Calculated properties

We ran LDA on YSc3AlN5 (Cm) ((010) biaxial strain, ε_∥ = +1%, ε_⊥ = 0) and found that its calculated smallest direct gap is 0.848 eV.
When In4Ga4P5As3 (Cm) is calculated with HSE06@PBE, the calculated smallest direct gap is 0.905 eV.
When CdZnNb2Se7 (C2) is calculated with HSE06@PBE, the calculated smallest direct gap is 1.146 eV.
When pre-perovskite PbTiO3 (I4/m) (+3% biaxial strain in the (001) plane, other dimensions held) is calculated with PBEsol, the calculated smallest direct gap is 2.243 eV.
Experimentally, SiC (F-43m) has a smallest direct gap of 6.0 eV (3C, 298 K). We ran GW (G₀W₀@PBE) on 3C-SiC (F-43m) and found that its calculated smallest direct gap is 5.617 eV.
When Cd4SeSTe2 (Pm) (-2.4% biaxial strain parallel to (001)) is calculated with HSE06, the calculated smallest direct gap is 0.657 eV.
When a sheet of MoSSe (+1.2% uniaxial strain along a shortest lattice vector) is calculated with HSE06, the calculated smallest direct gap is 1.975 eV.
We ran PBEsol on Na5LiS6 (Amm2) and found that its calculated smallest direct gap is 1.612 eV.
We ran PBE0 on SnGeHf2O8 (Cmm2) (at 8 gigapascals) and found that its calculated smallest direct gap is 5.089 eV.
When SrTiO3 (cubic perovskite) is measured, the smallest direct gap is 3.75 eV (Γ-Γ). When SrTiO3 (R3m) is calculated with GW (G₀W₀@LDA), the calculated smallest direct gap is 3.962 eV.
In the lab, AgAsS2 (phase not stated) shows a smallest direct gap of 2.14 eV (293 K, photoconductivity spectral maximum). When AgAsS2 (R-3m) is calculated with HSE06@PBE, the calculated smallest direct gap is 1.730 eV.
When WMoO6 (Amm2) is calculated with PBEsol (remark: doubtful), the calculated smallest direct gap is 1.284 eV.
When MgGeO2 (P4mm) (at 3 gigapascals) is calculated with HSE06@PBE, the calculated smallest direct gap is 2.453 eV.
When LaYAl2O6 (I-42m) (-1.6% uniaxial strain along [100]) is calculated with PBE, the calculated smallest direct gap is 3.574 eV.
When unstrained TaO2F (perovskite-type with empty A site, Pm-3m) is measured, the band gap is 4.1 eV (powder, diffuse reflectance). When TaO2F (P42/mmc) (-1.5% biaxial strain parallel to (001)) is calculated with HSE06@PBE, the calculated smallest direct gap is 4.424 eV.
When W2MoO9 (Cmmm) ((001) biaxial strain, ε_∥ = +2%, ε_⊥ = 0) is calculated with HSE06@PBE, the calculated smallest direct gap is 2.446 eV.
We ran r2SCANh on Mg5ZnO6 (Cmmm) and found that its calculated smallest direct gap is 5.570 eV.
We ran r2SCANh on La2ScLuO6 (Pm) and found that its calculated smallest direct gap is 4.790 eV.
When CsCu3S2 (P-3m1) (uniaxial ε_[1-100] = -4.5%, ε_⊥ = 0) is calculated with HSE06, the calculated smallest direct gap is 2.496 eV.
When CsRbPb2I6 (P4/mmm) is calculated with HSE06@PBE, the calculated smallest direct gap is 1.606 eV.
We ran LAK on InAlO3 (R3) and found that its calculated smallest direct gap is 3.233 eV.
Measurements on unstrained Sr2SnO4 (Cmce) find an optical gap of 4.6 eV (roughly, at an unstated temperature, by optical absorption). We ran HSE06@PBE on Ruddlesden-Popper Sr2SnO4 (I4/mmm) (-2.4% biaxial strain parallel to (100)) and found that its calculated smallest direct gap is 5.266 eV.
We ran r2SCAN on SrPbZr2O6 (Pmm2) (+1.6% biaxial strain in the (010) plane, other dimensions held) and found that its calculated smallest direct gap is 3.808 eV.
When Ga2AlP2As (P3m1) (under uniaxial strain of +1% in the [1-100] direction) is calculated with GW (G₀W₀@PBE), the calculated smallest direct gap is 2.255 eV.